DFT results

[DFT-PBEsol] tetragonal ZnHgS2 in P-4m2, no. 115: frequency of the lowest Γ-point optical mode (negative values denote imaginary frequencies) = 41.52 1/cm
[PET-OMat-S+D3(BJ) (machine-learned potential)] WMoS2Te2 in P-6m2: atomic volume = 21 Å3/atom
[PET-OMat-S (machine-learned potential)] AuCdSb in F-43m, +2.4% uniaxial strain along [001], other dimensions held: elastic strain energy = 2.495 meV per atom, uniaxial normal stress (compression negative) = 1.257 GPa
[rev-vdW-DF2] trigonal AlB5N4P2 in P3m1, no. 156, under 1.5 GPa: cell length a = 2.827 Å, c-axis length = 18.30 Å, mass density = 2.610 g/cc, avg. NN distance rNN = 1.684 Å, min. P–1NN distance = 1.752 Å, distance from phosphorus to the furthest atom in its first coordination sphere = 1.762 Å
[MACE-MPA-0 (machine-learned potential)] rhombohedral ZrWN2 in R-3m, no. 166: atomic volume = 11 Å3/atom
[DFT-PBE] cubic Ba2TiSnO6 in Fm-3m, no. 225, under 8 GPa (remark: without LO-TO splitting): ω_max(Γ) = 773 1/cm
[HSE06@PBE] cubic Li8S3O in Pm-3m, no. 221: theoretical min. direct gap = 4.060 eV
[HSE03] tetragonal Li2CdGeSe4 in I-42m, no. 121: theoretical band-gap energy = 2.1 eV [expt.: Li2CdGeSe4 (orthorhombic): band gap = 2.5 eV]
[PBE+U] orthorhombic CsBaMnO3 in Cmce, no. 64: largest local spin magnetic moment μ_spin = 3.830 μ_B
[PET-OMAD-S (machine-learned potential)] trigonal InBN2 in P3m1, no. 156 (remark: doubtful: the cell is unstable against strain in DFT): elastic stiffness c11 = 97.85 GPa, elastic stiffness c12 = 248.5 GPa, elastic stiffness c13 = 110.1 GPa, elastic stiffness c33 = 547.2 GPa, elastic stiffness c44 = 62.78 GPa
[WC] WP in P63mc: atomic volume = 16 Å3/atom [expt.: WP (Pnma): volume = 14.39 Å³/atom (diffraction)]
[MEAM (force field)] Mn3Fe2Ni in Pmm2: frequency of the lowest Γ-point optical mode (negative values denote imaginary frequencies) = 73.25 1/cm
[DFT-PBEsol] monoclinic Cd2Zn2Se3Te in Cm, no. 8, (001) in-plane biaxial strain of -4.5%: elastic strain energy = 25.73 meV per atom, ⟨σ∥⟩ (tension positive) = -3.517 GPa
[DFT (LDA)] 1T-TiTe2 in P-3m1, on the lattice of HfTe2: electronic DOS in a window of about ±0.2 eV centered on the Fermi energy = 0.506 states/eV per atom, Fermi-surface average of vF = 3.531 10⁵ m/s
[DFT-PBEsol] orthorhombic ScPb2TaO6 in Amm2, no. 38, (010) in-plane biaxial strain of +2.4%: frequency of the lowest Γ-point optical mode (negative values denote imaginary frequencies) = 46.31 1/cm
[PBE+D3(BJ)] AuSbPBr in P3m1, at 1 GPa: cell length a = 3.604 Å, c-axis length = 17.61 Å, mass density = 7.203 g/cc, avg. NN distance rNN = 2.488 Å, distance from gold to the furthest atom in its first coordination sphere = 2.602 Å, relative volume change = -2.309 %